Simulation summary

CoCs₃I₅ in Pnma by r2SCAN+U+rVV10 => volume 46.1 Å³/atom; vs observed: volume 47.30 Å³/atom (diffraction)
cubic K2SiF6 in Fm-3m by DFT (r2SCAN) => volume 14.4 Å³/atom; vs observed: volume 14.99 Å³/atom (diffraction)
rhombohedral lanthanum orthoferrite by hybrid DFT (HSE06) => volume 12.1 Å³/atom; vs observed: LaFeO3 (Pnma): volume 12.10 Å³/atom (50 K, diffraction)
V₄ZnCu₃O₁₄ in P1 by r2SCAN+U => volume 13.3 Å³/atom
MgTiN2 in R-3m by SCAN => volume 9.7 Å³/atom
BaBS₃ in P1 by r2SCAN+rVV10 => volume 25.0 Å³/atom
karrooite (MgTi2O5) in Cmcm by DFT (r2SCAN) => volume 11.3 Å³/atom; vs observed: volume 11.37 Å³/atom (diffraction)
Ga₂Os in Fddd by DFT (r2SCAN) => volume 14.1 Å³/atom